First-principles data

Calculations on Nb3Rh (space group Pm-3n) with HSE06 hybrid DFT yield a cell volume per atom of 16.8 Å3/atom. In the lab, it shows a volume of 16.73 Å³/atom (diffraction).
Calculations on Ba2CuNi3P8 (space group P-4m2, #115) with SOGGA yield a cell volume per atom of 17.2 Å3/atom.
Calculations on Ta2TiFe3As3 (space group Amm2) with PET-OMat-S (machine-learned potential) yield a cell volume per atom of 13.9 Å3/atom.
With r2SCAN meta-GGA, we obtain for CaCs2SSe3Zn2 (space group Cm, #8) a cell volume per atom of 29.1 Å3/atom.
With GGA-PBEsol, we obtain for C4GeN8Si (space group P-43m, #215) a cell volume per atom of 22.2 Å3/atom.
Calculations on MgSnZr2 (space group I4/mmm, #139) with r2SCAN+D3(BJ)-ATM+SOC yield a cell volume per atom of 21.4 Å3/atom.
With PET-OMat-S (machine-learned potential), we obtain for Co5Ni2 (space group C2/m, #12) a cell volume per atom of 10.8 Å3/atom.
Calculations on HfK2Li2Se4 (space group C2/m, #12) with HSE06 hybrid DFT yield a cell volume per atom of 24.4 Å3/atom.
Calculations on Sr4CaCdPNBi2 (space group P4mm) with r2SCAN meta-GGA yield a cell volume per atom of 30.5 Å3/atom.
With r2SCAN meta-GGA, we obtain for CaCuGaLa (space group F-43m, #216) a cell volume per atom of 24.5 Å3/atom.
Calculations on Y2PdPtGa4Al8 (space group I4/mmm) with GGA-PBEsol yield a cell volume per atom of 18.1 Å3/atom.
With r2SCAN+D3(BJ), we obtain for InRh2Y2 (space group Immm, #71) a cell volume per atom of 20.9 Å3/atom.
Calculations on Ag2BaFeO8V2 (space group P-3m1, #164) with GGA-PBEsol yield a cell volume per atom of 13.3 Å3/atom.
Calculations on PtS2 (space group P63mc) with DFT-LDA yield a cell volume per atom of 18.0 Å3/atom. Measurements on PtS2 (P-3m1) find a volume of 18.26 Å³/atom (diffraction).
With PET-OMat-S (machine-learned potential), we obtain for AgCu7 (space group P4/mmm, #123) a cell volume per atom of 12.6 Å3/atom.
Calculations on GeSeSnTe (space group Pm, #6) with DFT-LDA yield a cell volume per atom of 25.3 Å3/atom.